{"compound": "K4NiPdS4", "space_group": "C2/m", "system": "-1.2% biaxial strain in the (001) plane", "method": "DFT-PBEsol", "calculated minimum direct energy gap [eV]": 0.994}
{"compound": "Zn8S6TeSe", "space_group": "Pm", "method": "DFT-HSE06", "photon energy at which the absorption coefficient reaches 10 μm⁻¹ [eV]": 4.378, "power reflection coefficient at 589 nm [%]": 17.85, "index of refraction n for 589 nm light": 2.463, "extinction coefficient κ (λ = 589 nm)": 0.000, "index of refraction n for 193 nm light": 2.869, "extinction coefficient κ (λ = 193 nm)": 1.755}
{"compound": "C18H10Cl2Sb2O4", "space_group": "P21/c", "method": "HSE06+D3(BJ)", "volume per atom [Å³/atom]": 12}
{"compound": "KLaS2", "space_group": "R-3m", "method": "r2SCAN+SOC", "calculated bandgap energy [eV]": 3.0, "lab value": "KLaS2 (R-3m): band gap 3.82 eV (doped, band edge in photoluminescence excitation)"}
{"compound": "Ba2CN2Cl2", "space_group": "C2/m", "method": "MACE-MPA-0 (machine-learned potential)", "lowest zone-center optical phonon frequency (negative if imaginary) [cm⁻¹]": 55.39}
{"compound": "Ba3GeO", "space_group": "Pm-3m", "system": "constrained to the Ba3SnO lattice", "method": "DFT (LDA)", "modulus of rigidity (Hill average) [GPa]": 26.19, "modulus of elasticity (Hill average) [GPa]": 64.33, "C11 [GPa]": 79.98, "C12 [GPa]": 19.18, "C44 [GPa]": 23.71, "Poisson's ratio from the Hill-averaged bulk and shear moduli": 0.228}
{"compound": "In2AlGaS4", "space_group": "C2", "method": "DFT-r2SCAN", "volume per atom [Å³/atom]": 25}
{"compound": "Sc2Ni2Ge3", "space_group": "Cmcm", "method": "PET-OMat-S (machine-learned potential)", "modulus of rigidity (Hill average) [GPa]": 64.12, "modulus of elasticity (Hill average) [GPa]": 162.2, "Poisson's ratio from the Hill-averaged bulk and shear moduli": 0.265, "isotropic aggregate V_P [km s⁻¹]": 5.645, "polycrystalline transverse sound velocity [km s⁻¹]": 3.192, "elastic Debye temperature θ_D [K]": 419.2}
{"compound": "Pd3AgSn2Sb6", "space_group": "R-3", "method": "optB88-vdW", "density of states within about 0.4 eV of the Fermi energy [states/eV per atom]": 0.504}
{"compound": "C20H17N3O3", "space_group": "P1", "method": "rVV10", "remark": "doubtful", "electron effective mass [mₑ]": 4.44}
{"compound": "CdGaAlSe2TeS", "space_group": "P1", "method": "GW (G0W0 from r2SCAN)", "calculated bandgap energy [eV]": 2.7}
{"compound": "RhCuAl3", "space_group": "I4mm", "method": "BEEF-vdW", "ΔE_f [eV/atom]": -0.5}